Calculated properties

[r²SCAN+rVV10] SrZnSiS4 [P31, No. 144]: V/N = 22.7 Å³/atom
[DFT-r2SCAN] CaIn2SnN4 [I-42m, No. 121]: elastic shear modulus = 43 GPa, E = 115 GPa
[DFT-HSE06] CaCuTiNbO6 [R3]: heat of formation = -2.60 eV/atom
[r²SCAN+U] MnSnGeO6 [P42nm]: V/N = 10.2 Å³/atom
[phonons at Γ and the response to a field (r²SCAN+rVV10)] stannous sulfide (SnS) [P213, No. 198], temperature: 300, bands: hse06, carriers: holes, doping: 19: static permittivity entered in the AMSET transport calculation = 17.2, effective polar optical phonon energy ħω_po = 30 meV
[DFT-r2SCAN] silver gallium disulfide (AgGaS2) [Pmc21, No. 26], (120) facet: E_surf = 0.36 J/m²
[DFT-r2SCAN] MnGe3O8(100) surface [Cmmm, No. 65]: E_surf = 1.21 J/m²
[HSE06+D3] bismuth sulphide (Bi2S3) [Pnma, No. 62]: calculated smallest valence-to-conduction band separation at the same k-point = 1.92 eV, calculated band gap in the presence of spin-orbit coupling = 1.38 eV, ρ = 7.23 g/cc, energy relative to competing phases = -90 meV per atom [lab value: band gap = 1.3 eV (orthorhombic), density = 6.73 g/cm³; Bi2S3 (Pnma): smallest direct gap = 1.7 eV (electrodeposited film)]